First-principles data

When NbW7 (space group P4/mmm) is calculated with r2SCAN, the unit-cell edge length a is 4.502 Å, the cell length c is 6.358 Å, the density is 17.78 g/cm³, the mean nearest-neighbour (NN) spacing is 2.752 Å, the d_min(W–first shell) is 2.748 Å and the maximum distance from W to its first-shell neighbors is 2.763 Å.

When Ti3Co3GeSi2 (space group P-6) is calculated with r2SCAN, the unit-cell edge length a is 6.037 Å, the cell length c is 3.695 Å, the density is 6.396 g/cm³, the mean nearest-neighbour (NN) spacing is 2.404 Å, the d_min(Si–first shell) is 2.313 Å and the maximum distance from Si to its first-shell neighbors is 2.602 Å.

We ran r2SCAN on Ge7Si4C3 (space group R3m) (+1.6% biaxial strain in the (0001) plane) and found that its unit-cell edge length a is 3.699 Å, its cell length c is 62.59 Å, its density is 4.411 g/cm³, its mean nearest-neighbour (NN) spacing is 2.138 Å, its d_min(Si–first shell) is 1.885 Å and its maximum distance from Si to its first-shell neighbors is 2.397 Å.

We ran r2SCAN on YSc4Ir5 (space group P4/mmm) (+2.4% biaxial strain in the (001) plane) (remark: doubtful: the k-mesh, or the interpolation on it, may be too coarse) and found that its unit-cell edge length a is 3.254 Å, its cell length c is 16.68 Å, its d_min(Y–first shell) is 2.983 Å, its maximum distance from Y to its first-shell neighbors is 3.468 Å and its ε_zz (z normal to the (001) plane) is -2.325 %.

When Sn8S4SeTe3 (space group C2/m) (+1% uniaxial strain along [001]) is calculated with r2SCAN, the unit-cell edge length a is 14.06 Å, the b is 4.273 Å, the cell length c is 15.01 Å, the density is 5.766 g/cm³, the mean nearest-neighbour (NN) spacing is 2.924 Å and the d_min(S–first shell) is 2.856 Å.

We ran r2SCAN on Hf4ZrSnN8 (space group Amm2) (-2.4% uniaxial strain along [010]) and found that its unit-cell edge length a is 10.57 Å, its b is 3.026 Å, its cell length c is 10.35 Å, its density is 10.40 g/cm³, its mean nearest-neighbour (NN) spacing is 2.139 Å and its d_min(Sn–first shell) is 2.138 Å.

When PdNi2B (space group Cmcm) is calculated with r2SCAN, the unit-cell edge length a is 2.965 Å, the b is 8.319 Å, the cell length c is 6.674 Å, the density is 9.465 g/cm³, the mean nearest-neighbour (NN) spacing is 2.092 Å and the d_min(Pd–first shell) is 2.265 Å.

We ran PBEsol on MgBeZn2O4 (space group I-42m) and found that its unit-cell edge length a is 4.399 Å, its cell length c is 8.576 Å, its density is 4.565 g/cm³ and its mean nearest-neighbour (NN) spacing is 1.784 Å.

We ran r2SCAN on CaPtGa6 (space group P4/mmm) (-1% biaxial strain in the (001) plane) and found that its unit-cell edge length a is 4.252 Å, its cell length c is 8.273 Å, its density is 7.257 g/cm³, its mean nearest-neighbour (NN) spacing is 2.615 Å, its d_min(Ca–first shell) is 3.243 Å and its maximum distance from Ca to its first-shell neighbors is 3.439 Å.

We ran HSE06 on Ga2Al2NP3 (space group Cm) (-1% biaxial strain in the (100) plane) and found that its unit-cell edge length a is 12.27 Å, its b is 3.626 Å, its cell length c is 6.306 Å, its density is 3.615 g/cm³, its mean nearest-neighbour (NN) spacing is 2.135 Å and its d_min(Al–first shell) is 1.931 Å.

We ran HSE06 on 9R-barium metasilicate (+0.75% biaxial strain in the (0001) plane) and found that its unit-cell edge length a is 5.576 Å, its cell length c is 19.90 Å, its density is 5.951 g/cm³, its mean nearest-neighbour (NN) spacing is 2.009 Å, its d_min(O–first shell) is 1.786 Å and its maximum distance from O to its first-shell neighbors is 1.864 Å. In experiments on unstrained BaSiO3 (orthorhombic, P212121), the density is 4.399 g/cm³ (298 K).

When Sc2SiSe (space group R-3m) is calculated with r2SCAN, the unit-cell edge length a is 3.846 Å, the cell length c is 19.34 Å, the density is 3.961 g/cm³ and the mean nearest-neighbour (NN) spacing is 2.718 Å.

When Cr2BiTe6 (space group P-31m) (spins alternating (0001) planes) is calculated with PBEsol, the unit-cell edge length a is 7.148 Å, the cell length c is 5.567 Å, the density is 7.271 g/cm³ and the mean nearest-neighbour (NN) spacing is 2.741 Å.

When Sr3Au2Sn3Pb (space group P1) (Cm order with 67% unlike pairs) is calculated with PBEsol, the unit-cell edge length a is 4.874 Å, the b is 6.244 Å, the cell length c is 9.403 Å, the density is 7.953 g/cm³ and the mean nearest-neighbour (NN) spacing is 2.940 Å.

When Nb3Sb (space group Pm-3n) is calculated with r2SCAN, the unit-cell edge length a is 5.279 Å, the density is 9.040 g/cm³ and the mean nearest-neighbour (NN) spacing is 2.717 Å. As measured, it has a = 5.262 Å (A15) and a density of 9.126 g/cm³ (β-W).

When Ba2BiBr (space group R-3m) (-2% biaxial strain in the (0001) plane) is calculated with HSE06, the unit-cell edge length a is 4.965 Å, the cell length c is 24.21 Å, the density is 5.432 g/cm³, the mean nearest-neighbour (NN) spacing is 3.468 Å, the d_min(Ba–first shell) is 3.428 Å and the maximum distance from Ba to its first-shell neighbors is 3.586 Å.

When Fe2TeSeS2 (space group Pm) (+1% biaxial strain in the (100) plane) is calculated with r2SCAN, the unit-cell edge length a is 4.802 Å, the b is 3.599 Å, the cell length c is 5.795 Å, the density is 6.362 g/cm³, the mean nearest-neighbour (NN) spacing is 2.324 Å and the d_min(Se–first shell) is 2.372 Å.

We ran PBEsol on TiMoPtSi3 (space group Amm2) and found that its unit-cell edge length a is 3.270 Å, its b is 4.026 Å, its cell length c is 13.00 Å, its density is 8.211 g/cm³ and its mean nearest-neighbour (NN) spacing is 2.519 Å.

We ran HSE06+D3 on CS14 (space group R-3m) and found that its unit-cell edge length a is 11.05 Å, its cell length c is 11.87 Å, its density is 1.830 g/cm³ and its mean nearest-neighbour (NN) spacing is 1.939 Å. Experiment gives it a = 10.668, c = 11.551 Å (rhombohedral, single crystal, X-ray diffraction).

We ran r2SCAN on TiPdGe (space group Pnma) (+1% uniaxial strain along [001]) and found that its unit-cell edge length a is 6.389 Å, its b is 3.828 Å, its cell length c is 7.630 Å, its density is 8.077 g/cm³, its mean nearest-neighbour (NN) spacing is 2.531 Å and its d_min(Ti–first shell) is 2.653 Å. When TiPdGe (Pnma) is measured, a = 6.371, b = 3.857, c = 7.537 Å (X-ray diffraction, on the paper's own axes).

When Zr2Nb2Ge3 (space group C2/m) is calculated with r2SCAN, the unit-cell edge length a is 10.66 Å, the b is 3.679 Å, the cell length c is 7.158 Å, the density is 7.525 g/cm³, the mean nearest-neighbour (NN) spacing is 2.695 Å and the β (conventional cell) is 112.8 degrees.

We ran HSE06 on Ga3Al2P4Sb (space group Imm2) (+3% biaxial strain in the (001) plane) and found that its unit-cell edge length a is 4.079 Å, its b is 4.082 Å, its cell length c is 27.24 Å, its density is 3.725 g/cm³, its mean nearest-neighbour (NN) spacing is 2.434 Å and its d_min(Ga–first shell) is 2.418 Å.

When WTiMo2S8 (space group Imm2) (+2.4% uniaxial strain along [001]) is calculated with r2SCAN+D3(BJ), the unit-cell edge length a is 3.177 Å, the b is 24.29 Å, the cell length c is 5.714 Å, the density is 5.123 g/cm³, the mean nearest-neighbour (NN) spacing is 2.401 Å and the d_min(Mo–first shell) is 2.405 Å.

We ran r2SCAN on ZrGaAl2 (space group P4/mmm) and found that its unit-cell edge length a is 4.075 Å, its cell length c is 4.081 Å, its density is 5.266 g/cm³ and its mean nearest-neighbour (NN) spacing is 2.881 Å.

We ran HSE06+D3 on boron triiodide (BI3) (space group P63/m) and found that its unit-cell edge length a is 7.241 Å, its density is 3.719 g/cm³, its mean nearest-neighbour (NN) spacing is 2.112 Å, its d_min(I–first shell) is 2.112 Å and its maximum distance from I to its first-shell neighbors is 2.112 Å. When BI3 (P63/m) is measured, a = 6.991, c = 7.364 Å and the density is 3.96 g/cm³ (298 K).

When TaNi6Cd (space group P4/mmm) is calculated with r2SCAN, the unit-cell edge length a is 3.666 Å, the cell length c is 7.299 Å, the density is 10.93 g/cm³, the mean nearest-neighbour (NN) spacing is 2.552 Å, the d_min(Ni–first shell) is 2.539 Å and the maximum distance from Ni to its first-shell neighbors is 2.635 Å.

We ran HSE06 on C-type lutetium pyrosilicate (at 3 GPa) and found that its unit-cell edge length a is 6.735 Å, its b is 8.796 Å, its cell length c is 4.700 Å, its density is 6.316 g/cm³, its mean nearest-neighbour (NN) spacing is 1.724 Å and its d_min(Lu–first shell) is 2.190 Å. Measurements on Lu2Si2O7 (C2/m) find a = 6.762, b = 8.835, c = 4.711 Å (293 K, X-ray diffraction, on the paper's own axes). Measurements on Lu2Si2O7 (thortveitite type, monoclinic, C2/m) at ambient pressure find a density of 6.23 g/cm³.

When NbAu (space group P4/mmm) (+2% biaxial strain in the (001) plane) is calculated with r2SCAN, the unit-cell edge length a is 2.938 Å, the cell length c is 4.102 Å, the density is 13.60 g/cm³, the mean nearest-neighbour (NN) spacing is 2.919 Å, the d_min(Nb–first shell) is 2.919 Å and the maximum distance from Nb to its first-shell neighbors is 2.938 Å.

We ran HSE06 on Ga4B3As7 (space group R3m) (-2% biaxial strain in the (0001) plane) and found that its unit-cell edge length a is 3.663 Å, its cell length c is 65.57 Å, its density is 5.465 g/cm³, its mean nearest-neighbour (NN) spacing is 2.195 Å, its d_min(As–first shell) is 2.067 Å and its maximum distance from As to its first-shell neighbors is 2.444 Å.

We ran r2SCAN+D3(BJ) on Mo2WVSe5Te3 (space group Pm) (at 3 GPa) and found that its unit-cell edge length a is 5.810 Å, its b is 3.354 Å, its cell length c is 12.94 Å, its density is 7.928 g/cm³, its mean nearest-neighbour (NN) spacing is 2.539 Å and its d_min(V–first shell) is 2.456 Å.

We ran PBEsol on Fe4Co2PdNi (space group P4mm) (at 4 GPa) and found that its unit-cell edge length a is 2.652 Å, its cell length c is 12.87 Å, its density is 9.292 g/cm³, its mean nearest-neighbour (NN) spacing is 2.441 Å, its d_min(Fe–first shell) is 2.373 Å and its maximum distance from Fe to its first-shell neighbors is 3.004 Å.

We ran r2SCAN on W2Au10Zn3Pd (space group Amm2) and found that its unit-cell edge length a is 5.930 Å, its b is 7.645 Å, its cell length c is 11.64 Å, its density is 16.61 g/cm³, its mean nearest-neighbour (NN) spacing is 2.773 Å and its d_min(Au–first shell) is 2.764 Å.